We ran RPA@r2SCAN on TiMoCo6 (Fm-3m) and found that its energy of formation is -0.06 eV/atom. We ran HSEsol on Fe2 Mn1 Pd1 Pt2 (P4mm) (constrained to the MnFe2PdNi2 lattice) and found that its theoretical band gap is 0.00 eV. When Co5 Nb1 Pt1 Ti1 (Pmm2) is calculated with MS1 (remark: doubtful: it includes the strain energy of another functional's geometry), the energy of formation is -0.37 eV/atom. When Ni1 Os1 Sc2 (P4/mmm) is calculated with hybrid DFT (HSE06) (remark: without LO-TO splitting), the top optical phonon is 341 cm-1. We ran sX-LDA on Ag1 Cr4 Mn1 Se8 (F-43m) and found that its theoretical band gap is 0.00 eV. We ran DFT (r2SCAN) on NpCl3 (P63/m) and found that its volume is 25.6 Å³/atom. In experiments on it, the volume is 25.36 Å³/atom (diffraction). We ran DFT (PBEsol) on As1 Cu3 S3 Se1 (Cm) (-2.25% biaxial strain parallel to (010)) and found that its volume is 18.3 Å³/atom. When Al4BP5 (I-4m2) (on the lattice of Ga4BP5) is calculated with DFT (PBEsol), the bulk modulus is 104 GPa. When In2Al2SeS3 (C2/m) is calculated with DFT (r2SCAN) (remark: doubtful: it includes the strain energy of another functional's geometry), the energy of formation is -0.92 eV/atom. We ran DFT (PBEsol) on PbSe (R3m) and found that its theoretical smallest direct gap is 1.437 eV. In experiments on PbSe (rocksalt, Fm-3m), the smallest direct gap is 0.29 eV (300 K, direct). When As1 Mg2 O6 Y1 (R3) (R3 site ordering, fraction of unlike pairs = 23%) is calculated with hybrid DFT (HSE06), the density is 4.824 g/cm³, the mean distance to the nearest neighbour is 1.915 Å, the lattice constant a is 5.196 Å and the lattice constant c is 27.24 Å. We ran HSE06+D3 on C10H6Cl2N2S2 (P-1) (remark: doubtful) and found that its hole mass (harmonic mean over directions) is 6.944 m_e. When C6H8B2Te4 (P-1) (at 1 GPa) is calculated with DFT (LDA), the hole mass (harmonic mean over directions) is 1.132 m_e. When Sr2Pd3CuBi4 (P-4m2) is calculated with LDA+SOC, the density of states within about 0.2 eV of the Fermi level is 0.445 states/eV per atom. When Co4 Ni1 Pd1 (P-6m2) is calculated with DFT (r2SCAN), the elastic constant C13 is 121.8 GPa, the elastic constant C33 is 383.8 GPa, the elastic constant C44 is 82.49 GPa, the largest spin moment on one atom is 1.993 μB, the Poisson's ratio (Hill average) is 0.297 and the longitudinal speed of sound in a polycrystal is 5.987 km/s. When ordered Y3Sc0.5Ga0.5N4 (P2/m) (+3% biaxial strain parallel to (001)) is calculated with DFT (r2SCAN), the hole mass (harmonic mean over directions) is 0.416 m_e, the energy relative to the unstrained cell is 27.89 meV/atom and the mean in-plane stress, positive in tension is 10.61 GPa. We ran PET-OMat-S (machine-learned potential) on Cr5NiSe8 (P2/m) and found that its lowest optical phonon at the zone centre (negative if imaginary) is 48.39 cm⁻¹. When Al1 Rh2 W1 (P4/mmm) (-2% biaxial strain parallel to (100)) is calculated with SCAN, the density of states within about 0.2 eV of the Fermi level is 0.241 states/eV per atom, the mean Fermi velocity is 7.386 10⁵ m/s and the mean in-plane stress, positive in tension is -12.75 GPa. When Ge1 P1 Pt5 (P4/mmm) is calculated with GAM, the elastic constant C33 is 296.5 GPa, the elastic constant C44 is 55.09 GPa, the Poisson's ratio (Hill average) is 0.341, the longitudinal speed of sound in a polycrystal is 4.125 km/s, the transverse speed of sound in a polycrystal is 2.026 km/s and the elastic Debye temperature is 273.0 K. When B1 Si1 Ti3 (Cmcm) is calculated with optPBE-vdW, the density of states within about 0.2 eV of the Fermi level is 0.755 states/eV per atom. We ran WC on Bi1 Hf1 Sc1 (P4/nmm) and found that its volume is 23.7 Å³/atom. We ran SevenNet-l3i5 (machine-learned potential) on Mo1 Se6 Ti3 (R-3) and found that its shear modulus (Hill average) is 38.27 GPa, its Young's modulus (Hill average) is 96.20 GPa, its elastic constant C11 is 104.0 GPa, its elastic constant C12 is 40.59 GPa, its elastic constant C13 is 47.79 GPa and its elastic constant C33 is 114.9 GPa. We ran hybrid DFT (HSE06) on Nb3 W2 (C2/m) and found that its volume is 16.9 Å³/atom. We ran DFT (PBEsol) on FePd4Au (Pmmm) (spins up-down-up-down) and found that its mean distance to the nearest neighbour is 2.670 Å. When scheelite-type GdAsO4 (constrained to the GdTaO4 lattice) is calculated with DFT (PBEsol), the mean electron mass is 3.98 m_e. When Co2Ni2GeSi (P4mm) is calculated with DFT (PBEsol), the lowest optical phonon at the zone centre (negative if imaginary) is 111.2 cm⁻¹. When Ga1 Mg1 S1 Sb1 (R3m) is calculated with PET-OMat-S (machine-learned potential), the lowest optical phonon at the zone centre (negative if imaginary) is 63.73 cm⁻¹. We ran DFT (r2SCAN) on ordered PbCdS1.5Te0.5 (Amm2) and found that its volume is 30.7 Å³/atom. We ran DFT (LDA) on Co3 Ni1 Pt1 Ru5 (P4mm) and found that its density of states within about 0.2 eV of the Fermi level is 1.369 states/eV per atom, its spin polarisation near the Fermi level is -0.02 % and its largest spin moment on one atom is 0.641 μB. When Mg1 N1 Zr2 (Cmcm) is calculated with DFT (PBEsol), the volume is 17.1 Å³/atom. When Fe3Pd2Ni (C2/m) (at 9 GPa) is calculated with DFT (PBEsol), the volume is 12.0 Å³/atom. We ran hybrid DFT (HSE06) on Cr3 Mn1 Se8 (R-3m) (-4.5% biaxial strain parallel to (0001)) and found that its net moment is 0.89 μB/atom.